First-principles data

formula  symmetry  system  method  average volume per atom [Å³/atom]  observed
monoclinic sodium ditellurite  C2/c, #15  -  HSE06  16  volume 15.02 Å³/atom (diffraction)
trigonal Ga2Mo3TaC2  P3m1, #156  -  r2SCAN  14  -
trigonal Zn2Y3Li  P-3m1, #164  -  r2SCAN  23  -
trigonal NbRb2F6  P-3m1, #164  -  r2SCAN  17  volume 17.03 Å³/atom (293 K, diffraction)
orthorhombic barium magnesium tetrafluoride  Cmc21, #36  -  HSE06  15  volume 14.50 Å³/atom (200 K, diffraction)
LiPd6Te  I4/mmm  -  r2SCAN  15  -
tetragonal Ga2ZnGeN4  I-42m, #121  -  r²SCANh  11  -
tetragonal Mn2NiN2  I4/mmm, #139  -  r2SCAN  10  -
hexagonal ZrHf3N2  P63/mmc, #194  -  r2SCAN  15  -
Cu16In8Al7SbSe16S16  P1  no spin  r²SCANh  22  -
orthorhombic zinc metasilicate  Ibam, #72  -  HSE06  14  ZnSiO3 (C2/c): volume 11.05 Å³/atom (diffraction)
monoclinic HgAg2SiSe3S  Cm, #8  -  r2SCAN  25  -
orthorhombic calcium indium sulfide  Pnma, #62  -  r²SCAN+rVV10  21  CaIn2S4 (Fd-3m): volume 22.33 Å³/atom (diffraction)
monoclinic Ga2Ni4Pr3  C2/m, #12  -  r2SCAN  19  -
orthorhombic In2BaSe4  Fddd, #70  -  HSE06  32  -
orthorhombic Cd2Ag3Ba  Cmmm, #65  -  r2SCAN  24  -
tetragonal SnAg3Te4  I-42m, #121  -  r²SCAN+rVV10  32  -
triclinic Ga7NiSi8O28  P1, #1  -  r2SCAN  11  -
triclinic SnZn8Mg15Se16S8  P1, #1  -  r²SCANh  24  -
hexagonal TiZrHf6  P-6m2, #187  -  r2SCAN  22  -
Pb9Zr4Ti3O24  I4mm  no spin  r²SCANh  14  -
monoclinic GaNi4Y4  C2/m, #12  -  r2SCAN  19  -
monoclinic InBi3S6  P21/m, #11  -  r2SCAN  27  -
Mg4Ir7As6  Im-3m  -  r2SCAN  16  volume 15.53 Å³/atom (diffraction)
MgNb8Mo7O32  Cm  -  r²SCAN+U  12  -
tetragonal Ru5Zr4Y  P4/mmm, #123  -  r2SCAN  18  -
Zr3CN2  P-3m1  -  r2SCAN  12  -
tetragonal AlInSb2  P-4m2, #115  -  HSE06+D3  31  -
tetragonal OsTa2B2  P4/mnc, #128  -  r2SCAN  12  -
triclinic Ga15Cu16SbTe16S16  P1, #1  -  r²SCANh  23  -
orthorhombic SnCdAsP  I212121, #24  -  r²SCAN+rVV10  27  -
orthorhombic PtMo  Pmma, #51  -  r2SCAN  15  -